DFT results

At the DFT-PBE level, the (100) surface of orthorhombic Cl1 P1 Rb4 in Pmn2₁ (5.3 Å thin film) shows an IP of 0.4 eV.

At the revPBE level, the (110) surface of cubic BP (6.4 Å thin film) shows an IP of 5.7 eV.

According to HSE06@PBE, a sheet of alpha-GeSe in Pnma (2 layers) has an IP of 4.8 eV. Experimentally, GeSe (orthorhombic (GeS-type, Pnma)) has an ionisation energy of 5.47 eV (photoemission).

According to DFT-PBE, a two-dimensional crystal of ordered GaTe₀.₅S₀.₅ (remark: doubtful) has an IP of 4.9 eV.

According to DFT-PBEsol, the (100) surface of Rb2CdCl4 in I4/mmm (13.0 Å film) has an IP of 6.2 eV.

At the WC level, the (010) surface of monoclinic Ge2 S1 Sn1 Te2 in Cm (6.3 Å thin film) shows an IP of 4.8 eV.

At the TPSS level, the (11-20) surface of GaAlP2 in P3m1 (3.8 Å film) shows an IP of 5.9 eV.

At the DFT-PBE level, the (110) surface of thortveitite-type Mg₂As₂O₇ in C2/m (15.5 Å thin film) shows an IP of 7.6 eV.